{"formula": "Cd₂MgSSe₂", "sg": "P3̄m1", "xc": "PET-OMat-S (machine-learned potential)", "atomic volume [Å³ per atom]": 21.8}
{"formula": "AlGa₃In₂N₆", "sg": "Cm", "xc": "GFN1-xTB (tight binding)", "θ_D from elastic constants [K]": 381.9}
{"formula": "RuZrSr₂O₆", "sg": "P4/mmm", "xc": "LDA", "remark": "not the ground state; doubtful: it includes the strain energy of another functional's geometry", "heat of formation [eV per atom]": -2.86}
{"formula": "AlGaIn₂N₄", "sg": "I4̄", "case": "[100]–[001] shear strain: +1.5%", "xc": "PBE+D3(BJ)", "E_strained − E_unstrained [meV/atom]": 1.078, "shearing stress (τ) [GPa]": 1.727}
{"formula": "Co", "sg": "Fm-3m", "xc": "PBE", "density of electronic states g(E) within roughly 0.2 eV on either side of the Fermi level [states/eV per atom]": 1.089, "average Fermi velocity [10⁵ m/s]": 3.890, "maximum local spin moment [μB]": 1.657, "observed": "Co (cubic close-packed (fcc), nanocrystalline, Fm-3m): ordered moment = 1.8 μB (film, 21.6 nm, for Co, 300 K, SQUID magnetometry)"}
{"formula": "RuMo", "sg": "P-6m2", "xc": "PBE", "ρ_0λ within the basal plane [10⁻¹⁶ Ω m²]": 5.327, "ρλ along the c-axis [10⁻¹⁶ Ω m²]": 7.243}
{"formula": "ordered MoS₁.₇₅Se₀.₂₅", "sg": "Pm", "case": "biaxially strained by -1.5% in the (001) plane", "xc": "HSE06@PBE", "computed bandgap energy [eV]": 1.26}
{"formula": "TiSiO4", "sg": "C2221", "xc": "PBE", "density [g/cm^3]": 1.990, "average nearest-neighbor distance ⟨d_NN⟩ [Å]": 1.689, "length of lattice vector a [Å]": 10.92, "b [Å]": 10.97, "c [Å]": 7.798, "mean distance between the titanium site and the 4 closest atoms [Å]": 1.814}
{"formula": "ThCr2Si2-type Ba122", "case": "biaxially strained by +3% in the (001) plane", "xc": "PBEsol", "computed bandgap energy [eV]": 0.00, "observed": "unstrained BaFe2As2 (phase not stated): band gap = 0 eV (a metal, no gap)"}
{"formula": "InSc₃B", "sg": "Pm3̄m", "case": "fixed Sc₃InN cell", "xc": "SCAN", "density of electronic states g(E) within roughly 0.2 eV on either side of the Fermi level [states/eV per atom]": 0.780}
{"formula": "ZrHfSr₂O₆", "sg": "I4/m", "case": "+1.6% biaxial (001) strain at constant perpendicular cell length", "xc": "HSE06", "computed bandgap energy [eV]": 5.37}
{"formula": "Sc₂LaN₃", "sg": "P3̄m1", "xc": "PBE0", "remark": "doubtful: the step to a band edge, which was taken from another method's bands, may not hold here", "computed bandgap energy [eV]": 1.31}
{"formula": "ordered InAs₀.₇₅P₀.₂₅", "sg": "P4̄3m", "case": "biaxially strained by +0.8% in the (001) plane", "xc": "PET-OMat-S (machine-learned potential)", "atomic volume [Å³ per atom]": 29.1}
{"formula": "GaNbP", "sg": "P6̄2m", "xc": "MACE-MPA-0 (machine-learned potential)", "remark": "without LO-TO splitting", "highest Γ-point phonon frequency [cm^-1]": 316}
{"formula": "vacancy-ordered double perovskite rubidium hexabromostannate", "xc": "PBEsol", "computed smallest valence-to-conduction band gap at the same k-point [eV]": 1.117}
{"formula": "3R-calcium disilicide", "xc": "PBEsol", "length of lattice vector a [Å]": 3.809, "c [Å]": 15.66, "density [g/cm^3]": 2.435, "average nearest-neighbor distance ⟨d_NN⟩ [Å]": 2.622, "d_min(Si–first shell) [Å]": 2.405, "longest Si–X distance (X = first-shell neighbor) [Å]": 2.405, "observed": "a = 3.825, c = 15.882 Å (3-layer polytype, powder X-ray diffraction); CaSi2 (C12, R-3m): density = 2.5 g/cm³"}